Calculations on ZnCdMnNbO6 (space group P1) with DFT (PBEsol) yield an energy of formation of -1.84 eV per atom.
Calculations on a neutral selenium-on-lead antisite defect (SePb) in tetragonal ordered PbSe$_{0.5}$Te$_{0.5}$ (space group I4$_1$/amd) (32-atom cell, μ$_i$ = μ$_i$(pure element)) with DFT (PBEsol) yield a defect formation energy of 1.96 eV.
With hybrid DFT (HSE06), we obtain for tetragonal ordered Ba$_{0.5}$Ca$_{0.5}$MoO$_4$ (space group I$\bar{4}$) a calculated band gap of 5.32 eV.
Calculations on monoclinic K$_3$NaAg$_2$SbBi (space group Pm) with SevenNet-l3i5 (machine-learned potential) yield a volume of 34.4 Å³ per atom.
Calculations on zinc at the nickel position (ZnNi) in tetragonal MnRh$_4$NiGa$_2$ (space group P4/mmm) (1/4 substitution) with r2SCAN+rVV10 yield a substitution energy of -0.89 eV.
Calculations on a neutral vacancy on the indium sublattice (VIn) (site 1 of 2) in monoclinic CsTlIn$_2$I$_4$ (space group P2/m) (periodic cell with 32 atoms) with r2SCAN0 (remark: doubtful) yield a net spin moment of the cell of 1 μB.
With MS-B86bl, we obtain for a neutral vacancy on the tin sublattice (VSn) (site 1 of 2) in orthorhombic CaSn$_2$Bi$_2$ (space group Cmcm) (periodic cell with 30 atoms) a density of states within about 0.4 eV of the Fermi level of 0.489 states/eV per atom.
Calculations on the (10-11) surface of PdAu2 (space group R-3m) (6.1 Å film) with DFT (r2SCAN) yield a work function of 5.05 eV.
Calculations on cubic Ti$_4$N (space group Pm$\bar{3}$m) with PBEsol+DMFT yield a largest lasting moment of a d shell in the paramagnet of 0.344 μB, a largest instantaneous moment of a d shell of 1.711 μB and a mass enhancement of the quasiparticles of 1.261.
Calculations on chromium at the sulfur position (CrS) in rhombohedral gallium(II) sulfide (space group R$\bar{3}$m) (Cr doping level: 12.5%) with hybrid DFT (HSE06) yield a calculated widest gap near the Fermi level of 0.375 eV, a calculated gap between filled and empty levels of 0.000 eV, a net spin moment of the cell of 4 μB and a largest spin moment on one atom of 3.993 μB. When GaS (3-layer polytype, R-3m) is measured, the band gap is 2.55 eV (film, room-temperature photoluminescence).
With hybrid DFT (HSE06), we obtain for Pd3Se (space group Cmcm) a density of states within about 0.4 eV of the Fermi level of 0.284 states/eV per atom.
With r2SCAN+D3(BJ), we obtain for Se substituting for Br in RhTe6Br3 (space group R-3c) (1 in 12) a lattice constant a of 14.76 Å, a lattice constant c of 9.806 Å, a mean distance from the doped site to its 2 nearest neighbours of 2.635 Å and a change in volume per atom of -0.474 %.
With SevenNet-0 (machine-learned potential), we obtain for tetragonal Nb$_4$VGa$_3$ (space group I4/mcm) an energy of formation of -0.33 eV per atom.
Calculations on the (100) facet of monoclinic bismuth oxyselenide (space group C2/c) (12.4 Å thick layer) with HISS+SOC yield an ionization potential of 5.19 eV. Experimentally, Bi2O2Se (I4/mmm) has an ionisation energy of 5.1 eV (n-type, valence band level).
With DFT (r2SCAN), we obtain for silver at the strontium position (AgSr) in orthorhombic BaSrSnO$_4$ (space group Cmcm) (1/6 substitution) a net spin moment of the cell of 1 μB and a largest spin moment on one atom of 0.225 μB.
Calculations on the (100) facet of tetragonal Cs$_2$VF$_4$ (space group I4/mmm) (10.6 Å thick layer) with DFT (r2SCAN) (remark: not the ground state) yield a net moment of 0.43 μB per atom.
With HISS, we obtain for an atomically thin sheet of monoclinic SnSb$_3$Te$_6$ (space group Cm) (2-layer) a calculated band gap of 0.00 eV.
With hybrid DFT (HSE06), we obtain for the (100) surface of Al5PSb4 (space group I-4) (14.2 Å film) an ionization potential of 4.95 eV.
Calculations on the (100) surface of TiNb2Ge2 (space group P4/mbm) (13.5 Å film) with vdW-DF3-opt2 yield a density of states within about 0.2 eV of the Fermi level of 0.713 states/eV per atom.
With DFT (PBEsol), we obtain for LaAuSn (space group F-43m) a volume of 27.2 Å³ per atom.
With MACE-MPA-0 (machine-learned potential), we obtain for the (11$\bar{2}$0) facet of rhombohedral CsCrSe$_2$ (space group R$\bar{3}$m) (5.8 Å thick layer) a surface energy of 0.25 J/m².
With hybrid DFT (HSE06), we obtain for the (100) facet of tetragonal Zr$_2$Nb (space group P4/nmm) (8.3 Å thick layer) a calculated band gap of 0.00 eV.
With DFT (PBEsol), we obtain for the (010) facet of orthorhombic Pd$_6$Ag$_5$Bi (space group Cmmm) (18.7 Å thick layer) a work function of 4.81 eV.
Calculations on the (010) surface of Cd3S2Se (space group Fdd2) (18.8 Å film) with DFT (PBEsol) yield an ionization potential of 5.88 eV.